Simulation summary

compound; symmetry; case; measured; functional; remark; result
delafossite copper indium oxide; R-3m; +3% [1-100]/[11-20] shear strain; -; HLE16; doubtful; hole effective mass (harmonic mean over directions) 3.290 m₀
Pt3Se4; R-3m; at 1 GPa; -; DFT-r2SCAN; -; "cell length a 3.746 Å; c-axis lattice parameter 34.97 Å; crystal density 10.56 g/cm3; average nearest-neighbor distance 2.474 Å; ⟨d⟩ from the Se site to its 3 NNs 2.479 Å"
Hf3ScBi2; P-4m2; -; -; GAM; -; E_form 0.2 eV per atom
ordered MgGa0.5Al1.5O4; R3m; -; -; SevenNet-l3i5 (machine-learned potential); -; compression modulus 178 GPa
La2Al2Pb3Ge; P3m1; uniaxial strain ∥ [11-20]: -1.6%; -; DFT-HSE06; -; computed bandgap 0.0 eV
MgGaSiN3; Cc; +2% biaxial strain in the (001) plane, other dimensions held; -; DFT-HSE06; -; "computed direct gap Eg,dir 4.704 eV; hole effective mass (harmonic mean over directions) 1.234 m₀; energy relative to the unstrained structure 12.39 meV atom⁻¹; half-trace of the in-plane stress tensor (compression negative) 8.914 GPa"
eta-Cu2In; -; -; -; DFT-PBEsol; -; V/N 15 Å3/atom
Cs2SF2Br4; I4/mmm; -; -; DFT-r2SCAN; -; CBM effective mass 0.67 m₀
Cu3BiSe4; P-43m; in the Cu3BiS4 lattice; -; r²SCAN+rVV10; -; N(E) within ~0.2 eV of EF 0.363 states/eV per atom
CuAgAl2S2Te2; P1; P1 configuration, 58% heteroatomic pairs; -; Hartree-Fock; doubtful: it includes the strain energy of another functional's geometry; energy measured from that of the P1 ordering with an unlike-pair fraction of 67% 7.344 meV atom⁻¹
bismuth orthoniobate; C2/c; (010) biaxial strain, ε = -0.75%; unstrained BiNbO4 (P-1): volume 13.55 Å³/atom (diffraction); SevenNet-l3i5 (machine-learned potential); -; V/N 14 Å3/atom
ordered Ge0.5Si3.5C; R3m; -; -; SevenNet-0 (machine-learned potential); -; "G_VRH 43.81 GPa; Hill Young's modulus EH 115.1 GPa; c11 138.7 GPa; c12 59.78 GPa; c13 85.26 GPa; c33 228.2 GPa"
NiN4H6O4; C2/m; at 4 gigapascals; -; r²SCAN+rVV10; -; "cell length a 6.076 Å; lattice constant b 8.263 Å; c-axis lattice parameter 4.517 Å; crystal density 2.710 g/cm3; average nearest-neighbor distance 1.169 Å; shortest Ni nearest-neighbour distance 1.878 Å"
silver(I) metaphosphate; R-3; -; -; DFT (LDA); -; compression modulus 174 GPa
MgHg3Se4; Pc; -; -; DFT (LDA); doubtful: it includes the strain energy of another functional's geometry; E_form -0.5 eV per atom
SrSiVBiO8; P3; -; -; mBEEF; -; E_form -2.2 eV per atom
C5H8F4N2O; C2/c; -0.75% biaxial strain in the (001) plane; -; HSE06+BSE; -; "lowest direct exciton binding energy 3.212 eV; n_BSE(589 nm) 1.617"
Ag2SnSSe2; Cmc21; -; -; DFT-HSE06; -; computed direct gap Eg,dir 0.873 eV
WIr7; Fm-3m; -; -; DFT-r2SCAN; -; "crystal density 22.01 g/cm3; average nearest-neighbor distance 2.732 Å; cell length a 7.728 Å; ⟨d⟩ from the Ir site to its 12 NNs 2.732 Å"
SrMg5Sn2O; Cm; -; -; DFT-PBEsol; -; E_form -0.7 eV per atom
CoPd2; Immm; (001) biaxial strain, ε = +1.5%; -; MS-B86bl; -; total magnetic moment per atom 0.9 Bohr magnetons per atom
dicopper telluride; Cmcm; -; -; rVV10; -; N(E) within ~0.2 eV of EF 0.460 states/eV per atom
ordered Ta0.875Nb0.125; Pmmm; -; -; DFT-HSE06; doubtful: it includes the strain energy of another functional's geometry; E_form 0.0 eV per atom
TiCoSi; P-62m; +1.5% [11-20]/[0001] shear strain; -; DFT-PBEsol; -; "N(E) within ~0.2 eV of EF 0.723 states/eV per atom; energy relative to the unstrained structure 1.182 meV atom⁻¹; τ 2.014 GPa"
BaSrMg5Ag5; Pmmm; -; -; DFT-PBEsol; -; E_form -0.2 eV per atom
TaTiMn4B2; Amm2; +0.8% uniaxial strain along [100]; -; DFT-PBEsol; -; "cell length a 6.650 Å; lattice constant b 2.917 Å; c-axis lattice parameter 8.712 Å; crystal density 9.239 g/cm3; average nearest-neighbor distance 2.159 Å; shortest B nearest-neighbour distance 2.087 Å"
In3Au2Co2Sb3; P3m1; -; -; HSEsol; -; V/N 20 Å3/atom
SrMgYTaO6; F-43m; -; -; DFT-HSE06; -; computed bandgap 4.7 eV
HgAsSb; P3m1; (0001) biaxial strain, ε = -1%; -; DFT-HSE06; -; V/N 26 Å3/atom
C12H12Cl4CuN2; P-1; -; -; r²SCAN+D3(BJ)-ATM; doubtful: it includes the strain energy of another functional's geometry; E_form -0.2 eV per atom
Ti6TaAl5; Cmmm; -; -; EAM (force field); -; V/N 18 Å3/atom
Sc2Bi2Sb2Te9; Cm; -; -; optB88-vdW; -; hole effective mass (harmonic mean over directions) 0.261 m₀